Calculated properties

According to LAK, Ca2AuInO4 (P4/mmm) has a calculated bandgap energy of 0.00 eV. According to PBE0, ordered HgS0.5Se0.5 (P3m1) (under uniaxial strain of +1% in the [0001] direction) has a calculated bandgap energy of 0.52 eV. In the lab, Te (P3121) shows a volume of 33.77 Å³/atom (diffraction). At the MS2 level, trigonal tellurium shows a volume per atom of 32.4 Å³ per atom. At the GW (G0W0@PBEsol) level, SnGeSi2O8 (Cmm2) shows a calculated direct band gap of 4.702 eV. According to revPBE, Li2Ag3 (I4/mmm) (+2.4% biaxial strain in the (001) plane) (remark: doubtful: the k-mesh, or the interpolation on it, may be too coarse) has a mean density of states in a window of roughly ±0.2 eV centred on E_F of 0.282 states/eV per atom. According to PBE+D3, AlPS2Te2 (C2) has a m_e* of 0.61 m_0. According to GGA-PBEsol, a 2D slab of NbWS2Se2 (-1% uniaxial strain along the shortest lattice vector) has a transverse in-plane strain ε_trans of 0.247 %. At the GGA-PBEsol level, Nb5B2Si (I4/mcm) shows a volume per atom of 13.9 Å³ per atom. When Mn3AlC (cubic perovskite, Pm-3m) at ambient pressure is measured, the saturation moment per atom is 0.75 μB. According to r²SCAN, Mn3AlC (Pm-3m) (at 2.5 GPa) has a total magnetic moment per atom of 1.82 μ_B/atom. According to PBE+D3, Zn2NCl (R3m) (-1% biaxial strain in the (0001) plane) has a volume per atom of 16.7 Å³ per atom. According to GGA-PBE, Ti2Si3C5 (P3m1) (under an applied pressure of 2 GPa) has a calculated bandgap energy of 1.24 eV. At the GGA-PBE level, SnWO5 (Pmn21) shows a m_e* of 0.79 m_0. According to r²SCAN+rVV10, PdAg3 (P-6m2) has a volume per atom of 16.4 Å³ per atom. At the PET-OMat-S (machine-learned potential) level, LiAu2 (P-3m1) shows a VRH shear modulus G of 17.29 GPa, a VRH-averaged elastic modulus E of 48.71 GPa, an elastic tensor component C11 of 140.2 GPa, an elastic tensor component C12 of 103.6 GPa, an elastic tensor component C13 of 54.00 GPa and an elastic tensor component C33 of 116.5 GPa. According to GW (G0W0@PBEsol), TeSO6 (R-3) (under an applied pressure of 1.5 GPa) has a calculated bandgap energy of 2.80 eV. At the rVV10 level, PbSe (Pm-3m) shows a ⟨v_F⟩ of 4.402 10⁵ m/s and an energy relative to the rock-salt phase of 234.2 meV/atom. According to GGA-PBE, K2TaNbO6 (R3m) ((0001) biaxial strain, ε = +4.5%) has an a-axis lattice constant of 5.969 Å, a c lattice constant of 13.81 Å, a crystallographic density D_x of 5.240 g/cm3, a mean NN distance of 2.083 Å, a shortest O nearest-neighbour distance of 1.902 Å and a distance from O to its farthest first-shell neighbor of 2.255 Å. According to GGA-PBE, W4MoCAs4 (P3m1) (-1.5% biaxial strain in the (11-20) plane) has a mean density of states in a window of roughly ±0.2 eV centred on E_F of 0.454 states/eV per atom, an energy difference ΔE with respect to the unstrained lattice of 8.692 meV/atom and an average in-plane normal stress (+ tensile, − compressive) of -6.417 GPa. According to HSE06@PBE, orthorhombic ZnSiN2 (Pna21) (-1.5% uniaxial strain along [100]) has a calculated bandgap energy of 5.01 eV. According to MACE-MPA-0 (machine-learned potential), MnCoAl2 (P4/mmm) ((110) biaxial strain, ε = +2.4%) has an energy difference ΔE with respect to the unstrained lattice of 8.200 meV/atom and an average in-plane normal stress (+ tensile, − compressive) of 4.329 GPa. According to GGA-PBE, PdNiSi2 (Pmc21) ((100) biaxial strain, ε = -1%) has a calculated bandgap energy of 0.00 eV. Measurements on unstrained ZrSiO4 (I41/amd) find a volume of 10.94 Å³/atom (diffraction). At the GGA-PBEsol level, zirconium(IV) silicate (I41/amd) ((001) biaxial strain, ε = +0.75%) shows a volume per atom of 11.0 Å³ per atom. At the GGA-PBE level, CoAuAs2S2 (P21) ((010) biaxial strain, ε = -1.5%) shows a volume per atom of 17.0 Å³ per atom. According to GGA-PBE, CuAlCr4S8 (F-43m) (under uniaxial strain of +2% in the [111] direction, other dimensions fixed) has a calculated bandgap energy of 0.15 eV. At the DFT-LDA level, FeBN2 (P-3m1) (under an applied pressure of 8 GPa) shows a mean density of states in a window of roughly ±0.2 eV centred on E_F of 0.443 states/eV per atom. As measured, unstrained Rb2PbO3 (Cmc21) has a volume of 20.34 Å³/atom (diffraction). According to SevenNet-0 (machine-learned potential), Rb2PbO3 (Cmcm) (under uniaxial strain of +0.8% in the [100] direction) has a volume per atom of 21.5 Å³ per atom. As measured, unstrained Si3N4 (P31c) has an optical gap of 5.6 eV (powder, diffuse reflectance edge). At the HSE06@PBE level, alpha-Si3N4 (P31c) (-1.5% biaxial strain in the (10-10) plane) shows a calculated direct band gap of 6.028 eV. Experiment gives NaAg2 (Fd-3m) at ambient pressure a = 7.95 Å (quoted from Feschotte and Spitz). According to GGA-PBEsol, NaAg2 (Fd-3m) (under an applied pressure of 2.5 GPa) has an a-axis lattice constant of 7.746 Å, a crystallographic density D_x of 6.822 g/cm3, a mean NN distance of 2.896 Å and an average nearest-neighbor distance at the 6-coordinate Ag site of 2.739 Å. As measured, unstrained SrHfO3 (perovskite) has a density of 7.74 g/cm³ (from unit-cell volume). At the GGA-PBE level, cubic perovskite strontium hafnium oxide (under uniaxial strain of -1.6% in the [110] direction) shows a crystallographic density D_x of 7.413 g/cm3, a mean NN distance of 2.226 Å, a shortest O nearest-neighbour distance of 2.060 Å, a distance from O to its farthest first-shell neighbor of 2.074 Å and a strain averaged over the two transverse directions of 0.436 %. According to DFT-LDA, Cu2SbBr (P3m1) (under an applied pressure of 0.5 GPa) has a mean density of states in a window of roughly ±0.4 eV centred on E_F of 0.389 states/eV per atom. At the DFT-LDA level, ordered Cd0.75Hg0.25S (P-43m) (in the Cd3HgSe4 lattice) shows a VRH shear modulus G of 20.16 GPa, a VRH-averaged elastic modulus E of 50.76 GPa, an elastic tensor component C11 of 52.31 GPa, an elastic tensor component C12 of 26.53 GPa and an elastic tensor component C44 of 27.20 GPa. According to DFT-LDA, ordered AgI0.75Cl0.25 (Pm-3m) has a volume per atom of 24.3 Å³ per atom.